Computed values

We ran DFT-r2SCAN on α-ditantalum carbide (shear strain of +2.25% between the [1-100] and [0001] directions) and found that its avg. Fermi velocity vF is 4.588 10⁵ m/s, its E_strain is 2.986 meV/atom and its τ_shear is 2.863 GPa. We ran DFT-r2SCAN on TaIrGe (space group P-42m) and found that its a is 6.117 Å, its length of lattice vector c is 5.858 Å, its mass density is 13.51 g cm⁻³ and its average distance from each atom to its closest neighbor is 2.599 Å. We ran MACE-MPA-0 (machine-learned potential) on Pd2NiPtGe2 (space group P-4m2) and found that its B0 is 164 GPa. Experimentally, unstrained ScCuO2 (3-layer polytype, R-3m) has an optical gap of 3.88 eV (powder, UV-vis absorption spectra). When 2H-ScCuO2 (space group P63/mmc) (+2.4% shear strain between [1-100] and [11-20]) is calculated with PBEsol+U, the theoretical smallest direct gap is 3.163 eV. When 1T-platinum(IV) selenide (space group P-3m1, no. 164) (under biaxial strain of +2.25% in the (0001) plane) is calculated with r²SCAN+D3(BJ) (remark: without LO-TO splitting), the highest phonon wavenumber at q = 0 (without LO–TO splitting) is 221 cm-1. When cadmium mercury selenide (Cd2HgSe3) (space group I4/mmm, no. 139) is calculated with DFT-r2SCAN, the volume is 23.3 Å³/atom. When BaTiTe3 (space group P3m1) is calculated with LAK, the me* is 0.91 m_0. When intermetallic Mn5In (space group Cmmm, no. 65) is calculated with MACE-MPA-0 (machine-learned potential), the ΔHf is 0.13 eV atom⁻¹. We ran MS-PBEl on Pb2CaB6O12 (space group R-3, no. 148) ((0001) plane strained biaxially by -2.25%, remaining dimensions unchanged) and found that its hole eff. mass (directional harmonic avg.) is 1.491 m_0. When cesium yttrium scandium selenide (Cs2YScSe4) (space group P-3m1, no. 164) ((11-20) plane strained biaxially by +3.6%, remaining dimensions unchanged) is calculated with PET-MAD-S 1.6 (machine-learned potential), the E_strain is 22.50 meV/atom and the average in-plane stress (tensile positive) is 2.933 GPa. We ran DFT-PBEsol on gold indium tin antimonide (Au4In3Sn3Sb2) (space group R3m, no. 160) and found that its volume is 24.5 Å³/atom. When La3TiAl2O9 (space group P-3m1) is calculated with DFT-PBEsol, the volume is 11.2 Å³/atom. When zirconium platinum sulfide (ZrPtS4) (space group C2/m, no. 12) is calculated with GW (G₀W₀@r²SCAN), the theoretical VBM–CBM gap is 1.98 eV. Measurements on LaMn7O12 (monoclinic quadruple perovskite I2/m, C2/m) at ambient pressure find an ordered moment of 3.86 μB (for Mn, 1.5 K, neutron powder diffraction). We ran DFT-HSE06 on lanthanum manganese oxide (LaMn7O12) (space group Im-3, no. 204) (at a pressure of 6 GPa) and found that its largest single-site spin moment (m_max) is 3.931 Bohr magnetons. Experiment gives TiAg (P4/mmm) a volume of 17.17 Å³/atom (diffraction). When intermetallic TiAg (space group Pm-3m, no. 221) is calculated with DFT-HSE06, the volume is 17.7 Å³/atom. When intermetallic Co6Al (space group R-3, no. 148) is calculated with DFT-PBEsol, the magnetic moment per atom is 1.30 μB per atom. When barium gallium niobium oxide (Ba2GaNbO6) (space group P4/mmm, no. 123) (under uniaxial strain of -2.4% in the [100] direction) is calculated with TASK (remark: doubtful), the hole eff. mass (directional harmonic avg.) is 1.481 m_0. We ran DFT-PBEsol on Hf6MnAsP (space group P-6, no. 174) (AFM, alternating (0001) planes) and found that its theoretical VBM–CBM gap is 0.00 eV. When NiAs-type titanium monoantimonide (space group P6_3/mmc, no. 194) is calculated with DFT (LDA), the density of states N(E) averaged over approximately EF ± 0.2 eV is 0.868 states/eV per atom. When intermetallic Hf3Mn4Al (space group R-3m, no. 166) is calculated with rev-vdW-DF2, the magnetic moment per atom is 0.60 μB per atom. When niobium nickel arsenide (Nb2NiAs) (space group P2_1/m, no. 11) is calculated with DFT-HSE06, the minimum optical phonon frequency ω_min at the Γ point (imaginary modes negative) is 101.7 cm-1. We ran DFT-HSE06 on In2AlPAs2 (space group Imm2) and found that its theoretical smallest direct gap is 1.213 eV. When intermetallic Rh2CoNiAl4 (space group P4mm, no. 99) is calculated with HSE12, the density of states N(E) averaged over approximately EF ± 0.2 eV is 0.145 states/eV per atom, the degree of spin polarisation around EF is -9.61 % and the largest single-site spin moment (m_max) is 1.489 Bohr magnetons. When intermetallic ZrNbW (space group Imma, no. 74) is calculated with DFT-r2SCAN, the density of states N(E) averaged over approximately EF ± 0.2 eV is 1.051 states/eV per atom.